DFT results

crystal; space group; functional; remark; result; expt.
alpha-manganomanganic oxide; -; MS2; -; "aggregate shear modulus 45.0 GPa; E (polycrystalline average) 122 GPa; Poisson's ratio (polycrystalline average) 0.355; elastic tensor component C11 263 GPa; elastic tensor component C12 90.3 GPa; elastic tensor component C13 106 GPa"; -
hexagonal potassium enneahydridorhenate; P-62m; DFT-r2SCAN; -; lattice constant c 5.504 Å; a = 9.585, c = 5.532 Å (powder, synchrotron X-ray diffraction)
A15 V3Ga; Pm-3n; rev-vdW-DF2; -; unit cell dimension a 4.751 Å; a = 4.82 Å (powder)
rock-salt manganous oxide; Fm-3m; r2SCAN+U; in its own antiferromagnetic order; magnetic moment per atom 0.00 μB/atom; -